First-principles data

spinel ZnFe₂O₄ (space group Fd-3m) by hybrid DFT (HSE06) => calculated E_g (direct) 3.27 eV [experimental value: smallest direct gap = 2.3 eV (spinel, optical)]
calcium copper zinc phosphide (Ca₂CuZn₂P₃) (space group P6₃/mmc) by hybrid DFT (HSE06) => calculated E_g (direct) 1.24 eV, crystallographic density D_x 4.01 g/cm³, energy relative to competing phases -2 meV per atom
silver magnesium tin telluride (Ag₂MgSnTe₄) (space group I-42m) by hybrid DFT (HSE06) => calculated E_g (direct) 0.84 eV, calculated E_g (with SOC) 0.61 eV
ordered CdTe₀.₅Se₀.₅ (space group I-42d) by hybrid DFT (HSE06) => calculated E_g (direct) 1.41 eV, calculated E_g (with SOC) 1.20 eV, crystallographic density D_x 5.60 g/cm³, energy relative to competing phases 9 meV per atom
Ag₂HgSiSe₄ (space group I-4) by DFT (r2SCAN) => calculated E_g (direct) 0.82 eV
Bi₂Ge₂O₇ (space group C2/m) by hybrid DFT (HSE06) => calculated E_g (direct) 3.16 eV
MgAlO(PO₄) (space group Pnnm) by hybrid DFT (HSE06) => calculated E_g (direct) 6.11 eV
MgCdGe₂P₄ (space group I-4) by DFT (r2SCAN) => calculated E_g (direct) 1.79 eV
zinc aluminum sulfide (ZnAl₂S₄) (space group I-4) by hybrid DFT (HSE06) => calculated E_g (direct) 4.29 eV
Tl₂CdBr₂Cl₂ (space group Ama2) by hybrid DFT (HSE06) => calculated E_g (direct) 3.76 eV
copper beryllium gallium sulfide (CuBe₂GaS₄) (space group I-4) by hybrid DFT (HSE06) => calculated E_g (direct) 3.36 eV, calculated E_g (with SOC) 3.35 eV, crystallographic density D_x 3.54 g/cm³, energy relative to competing phases 19 meV per atom
BiSbTe₃ (space group R3m) by hybrid DFT (HSE06) => calculated E_g (direct) 0.69 eV
CdC₆O₄N₁₀H₈ (space group C2/c) by hybrid DFT (HSE06) => calculated E_g (direct) 5.74 eV
beta-Cd(OH)₂ by hybrid DFT (HSE06) => calculated E_g (direct) 3.85 eV
Cu2CdIn2Se5 (space group Cm) by hybrid DFT (HSE06) => calculated E_g (direct) 0.60 eV, calculated E_g (with SOC) 0.56 eV
lithium zinc oxide (Li₁₀Zn₄O₉) (space group P4₂/nmc) by PBE0 => calculated E_g (direct) 4.88 eV, crystallographic density D_x 3.64 g/cm³, energy relative to competing phases -4 meV per atom
Rb₂TeSe₄ (space group C2/m) by hybrid DFT (HSE06) => calculated E_g (direct) 1.79 eV
SrGa₂Sb₂O₇ (space group R32) by hybrid DFT (HSE06) => calculated E_g (direct) 4.55 eV, calculated E_g (with SOC) 4.26 eV
thallium vanadium oxide (Tl₃V₅O₁₄) (space group P31m) by hybrid DFT (HSE06) => calculated E_g (direct) 2.95 eV, calculated E_g (with SOC) 2.91 eV
Zr3O3N2 (space group Cmcm) by hybrid DFT (HSE06) => calculated E_g (direct) 4.21 eV
CuHg2BSe4 (space group I-4) by hybrid DFT (HSE06) => calculated E_g (direct) 0.76 eV, calculated E_g (with SOC) 0.66 eV
InGaO₃ II by HSE06+D3 => calculated E_g (direct) 3.70 eV, calculated E_g (with SOC) 3.46 eV, crystallographic density D_x 6.86 g/cm³, energy relative to competing phases -7 meV per atom [experimental value: InGaO3 (β-Ga2O3 type, C2/m): band gap = 3.3 eV (approximate)]
Sr₂Al₂SiO₇ (space group Cmm2) by hybrid DFT (HSE06) => calculated E_g (direct) 6.00 eV, calculated E_g (with SOC) 5.85 eV, crystallographic density D_x 3.76 g/cm³, energy relative to competing phases 22 meV per atom [experimental value: Sr2Al2SiO7 (tetragonal, P-421m): optical gap = 5.72 eV (powder, host absorption edge, undoped, diffuse reflectance)]
indium chromium oxide (In₃CrO₆) (space group R-3) by hybrid DFT (HSE06) => calculated E_g (direct) 3.03 eV
AgMg2InSe4 (space group Pmn21) by hybrid DFT (HSE06) => calculated E_g (direct) 2.23 eV
Rb3Na(O2)4 (space group I-42m) by hybrid DFT (HSE06) => calculated E_g (direct) 2.58 eV
CsK₂BS₃ (space group Pmmn) by hybrid DFT (HSE06) => calculated E_g (direct) 3.81 eV
Cd5OS4 (space group Cmc21) by HSE06+D3 => calculated E_g (direct) 1.55 eV, calculated E_g (with SOC) 1.55 eV, crystallographic density D_x 5.23 g/cm³, energy relative to competing phases 47 meV per atom
yttrium zirconium oxide (Y₂ZrO₅) (space group Pnma) by hybrid DFT (HSE06) => calculated E_g (direct) 4.70 eV, calculated E_g (with SOC) 4.69 eV
Cu3PSe4 (space group Pmn21) by hybrid DFT (HSE06) => calculated E_g (direct) 1.09 eV [experimental value: band gap = 1.4 eV (powder, 295 K, diffuse reflectance)]
BaMg₂(PO₄)₂ (space group P-3) by r²SCAN0 => calculated E_g (direct) 7.73 eV, crystallographic density D_x 3.18 g/cm³, energy relative to competing phases 25 meV per atom
cesium titanium oxide (Cs₂Ti₄O₉) (space group C2/m) by hybrid DFT (HSE06) => calculated E_g (direct) 4.84 eV, calculated E_g (with SOC) 4.75 eV